{"compound": "Ba2SnGeO6", "space_group": "R-3m", "method": "r2SCAN meta-GGA", "cell volume per atom [Å^3/atom]": 13}
{"compound": "HfOs", "space_group": "Pm-3m", "lab value": "volume = 16.99 Å³/atom (diffraction)", "method": "r2SCAN meta-GGA", "cell volume per atom [Å^3/atom]": 17}
{"compound": "Bi2PdHfO6", "space_group": "P21/c", "method": "r2SCAN+rVV10", "cell volume per atom [Å^3/atom]": 14}
{"compound": "NiHfS3", "space_group": "R-3m", "method": "r2SCAN+rVV10", "cell volume per atom [Å^3/atom]": 20}
{"compound": "RhSiSb", "space_group": "P21", "method": "r2SCAN+rVV10", "cell volume per atom [Å^3/atom]": 19}
{"compound": "VFeSi", "space_group": "Pnma", "method": "r2SCAN meta-GGA", "cell volume per atom [Å^3/atom]": 12}
{"compound": "BaMo2O2(P2O7)2", "space_group": "P21/c", "lab value": "volume = 13.17 Å³/atom (diffraction)", "method": "r2SCAN+U", "cell volume per atom [Å^3/atom]": 13}
{"compound": "AuCAs", "space_group": "P-1", "method": "r2SCAN+rVV10", "cell volume per atom [Å^3/atom]": 17}
{"compound": "PdAgGa2", "space_group": "P21", "method": "r2SCAN meta-GGA", "cell volume per atom [Å^3/atom]": 16}
{"compound": "Pd15P2", "space_group": "R-3", "lab value": "volume = 14.65 Å³/atom (diffraction)", "method": "r2SCAN meta-GGA", "cell volume per atom [Å^3/atom]": 15}
{"compound": "epsilon-Fe2N", "lab value": "volume = 9.75 Å³/atom (diffraction)", "method": "r2SCAN meta-GGA", "cell volume per atom [Å^3/atom]": 10}
{"compound": "Sr2SiS4", "space_group": "P21", "method": "r2SCANh", "cell volume per atom [Å^3/atom]": 25}